formula & space group & case & method & result & lab value \\
\hline
KAuSe & #63 & - & r2SCANh & calculated lowest direct bandgap 3.098 eV & - \\
MgZnSe$_2$ & #166 & (10$\bar{1}$0)-plane biaxial strain: -3.6%, cell clamped out of plane & mBJ & calculated lowest direct bandgap 1.794 eV & - \\
LiC2O2 & C2/m & - & AM05 & calculated lowest direct bandgap 2.513 eV & - \\
cubic antiperovskite Mg$_3$NAs & - & at 5 GPa & PBEsol0 & calculated lowest direct bandgap 2.998 eV & - \\
4H-SiC & - & under biaxial strain of +1% in the (10$\bar{1}$0) plane & DFT-HSE06 & calculated lowest direct bandgap 4.341 eV & unstrained SiC (3C, F-43m): smallest direct gap 5.8 eV (X5v-X1c critical point transition, assigned with band calculation, reflectivity) \\
NaRa$_2$O$_6$Br & #225 & - & DFT-HSE06 & calculated lowest direct bandgap 2.856 eV; modulus of rigidity (Hill average) 45.31 GPa; modulus of elasticity (Hill average) 115.0 GPa; single-crystal elastic constant C11 133.6 GPa; single-crystal elastic constant C12 57.59 GPa; single-crystal elastic constant C44 50.96 GPa & - \\
Ag2HgGeS4 & I-42m & -2% biaxial strain in the (001) plane & DSH & calculated lowest direct bandgap 1.701 eV & - \\
Cd$_3$Zn$_2$Te$_5$ & #160 & - & WC & calculated lowest direct bandgap 0.735 eV & Zn0.40Cd0.60Te (alloy, F-43m): band gap 1.84 eV (film, 4.5 K, exciton photoluminescence plus binding energy) \\
Ge5SiN8 & F-43m & -1.5% biaxial strain in the (111) plane & HSE12s & calculated lowest direct bandgap 3.492 eV & - \\
Cd$_2$Hg$_3$S$_3$Se$_2$ & #44 & - & DFT-r2SCAN & calculated lowest direct bandgap 0.214 eV & - \\
SrSc$_2$S$_4$ & #97 & - & RS-DDH & calculated lowest direct bandgap 3.168 eV & - \\
InGa$_5$Sb$_6$ & #156 & - & DFT-HSE06 & calculated lowest direct bandgap 0.407 eV & - \\
AlRhF6 & R-3 & - & B3PW91 & calculated lowest direct bandgap 4.528 eV & - \\
Zn$_2$K$_3$RbAs$_2$H$_2$ & Pm, No. 6 & -2.4% uniaxial strain along [001] & GW (G₀W₀@PBEsol) & calculated lowest direct bandgap 2.714 eV & - \\
rhombohedral perovskite LaGaO$_3$ & - & - & DFT-HSE06 & calculated lowest direct bandgap 5.632 eV & LaGaO3 (orthorhombic perovskite, Pnma): band gap 4.4 eV \\
Sc5YN6 & P2/m & - & DFT-HSE06 & calculated lowest direct bandgap 0.949 eV & - \\